{"compound": "CaLa2SnO6", "space_group": "R-3", "method": "hybrid DFT (HSE06)", "theoretical band gap [eV]": 5.78}
{"compound": "TaZr3N2", "space_group": "P21/m", "method": "hybrid DFT (HSE06)", "theoretical band gap [eV]": 0.00}
{"compound": "Ba3Ag11", "space_group": "Immm", "method": "r2SCAN-L", "theoretical band gap [eV]": 0.00}
{"compound": "Ba2Y(BO3)2Cl", "space_group": "P21/m", "method": "DD-r2SCANH with spin-orbit coupling", "theoretical band gap [eV]": 7.45}
{"compound": "V4Ga2O9", "space_group": "P-3c1", "method": "hybrid DFT (HSE06)", "theoretical band gap [eV]": 2.34}
{"compound": "rooseveltite (BiAsO4)", "method": "DD-r2SCANH with spin-orbit coupling", "theoretical band gap [eV]": 5.13}
{"compound": "Mg2BaSb2", "space_group": "P-3m1", "method": "HSE06 with spin-orbit coupling", "theoretical band gap [eV]": 1.14}
{"compound": "Zn(N3)2", "space_group": "C2", "method": "DFT (r2SCAN)", "theoretical band gap [eV]": 3.97}
{"compound": "Gd3AsS2", "space_group": "P-3m1", "method": "hybrid DFT (HSE06)", "theoretical band gap [eV]": 0.00}
{"compound": "W2Sr3N6", "space_group": "I4/mmm", "method": "hybrid DFT (HSE06)", "theoretical band gap [eV]": 0.00}
{"compound": "Ag3CsTe2", "space_group": "C2/m", "method": "hybrid DFT (HSE06)", "theoretical band gap [eV]": 1.07}
{"compound": "La4Sr3O9", "space_group": "R3", "method": "hybrid DFT (HSE06)", "theoretical band gap [eV]": 4.58}
{"compound": "Ru2YSi", "space_group": "Cmcm", "method": "DFT (r2SCAN)", "theoretical band gap [eV]": 0.00}
{"compound": "Pt5Ni6", "space_group": "P1", "method": "DFT (r2SCAN)", "theoretical band gap [eV]": 0.00}
{"compound": "olivine-type Mg2SiS4", "space_group": "Pnma", "method": "hybrid DFT (HSE06)", "theoretical band gap [eV]": 4.03}
{"compound": "HgTlAsS3", "space_group": "Cmce", "method": "hybrid DFT (HSE06)", "theoretical band gap [eV]": 2.07}
{"compound": "WSeS", "space_group": "P-3m1", "experiment": "WSeS (P3m1): optical gap 1.84 eV (film, 1 layer, photoluminescence band centre)", "method": "hybrid DFT (HSE06)", "theoretical band gap [eV]": 1.41}
{"compound": "CdI2-type SnSe2", "experiment": "band gap 1.2 eV (300 K, optical absorption)", "method": "DD-r2SCANH with spin-orbit coupling", "theoretical band gap [eV]": 1.35}
{"compound": "RuIn24As7Se24", "space_group": "P1", "method": "hybrid DFT (HSE06)", "theoretical band gap [eV]": 0.91}
{"compound": "LaThCo4", "space_group": "R3m", "method": "DFT (r2SCAN)", "theoretical band gap [eV]": 0.00}
{"compound": "CdBaSe2", "space_group": "Pnma", "method": "r2SCAN+rVV10", "theoretical band gap [eV]": 1.64}
{"compound": "Sb3O2Se3", "space_group": "I4/mmm", "method": "r2SCAN+rVV10", "theoretical band gap [eV]": 0.00}
{"compound": "CaBa15O4F24", "space_group": "Cm", "method": "PBE0", "theoretical band gap [eV]": 5.80}
{"compound": "WPb2O5", "space_group": "C2/m", "experiment": "optical gap 3.9 eV (at an unstated temperature, by ultraviolet and visible reflectance, on a powder)", "method": "hybrid DFT (HSE06)", "theoretical band gap [eV]": 3.99}